DFT results

Task: estimate the DFT (LDA) result for O_H (2-fold site) in K2MgH4 [I4/mmm] (2.78% O-doped, under +3.6% (001) epitaxial strain) (remark: doubtful: the moment doesn't fit the electron count, so bands are partly filled on this k-mesh).
Answer: calculated widest gap near the Fermi level 3.161 eV and calculated gap between filled and empty levels 0.000 eV

Q: What does DFT (LDA) give for a 2D sheet of InS [P63/mmc] (1-layer slab)?
A: The calculated band gap is 1.71 eV.
Measurements on bulk InS (orthorhombic, Pnnm) find a band gap of 2.11 eV (single crystal, 10 K, optical absorption).

Task: estimate the WC result for Cd3Be3S5Se [P3m1].
Answer: calculated widest gap near the Fermi level 1.519 eV and calculated gap between filled and empty levels 1.519 eV

Q: What does HSE06@PBE give for a 2D sheet of GaS [R-3m] (3-layer)?
A: The ionization potential is 6.27 eV.
As measured, GaS (P63/mmc) has an ionisation energy of 6.5 eV.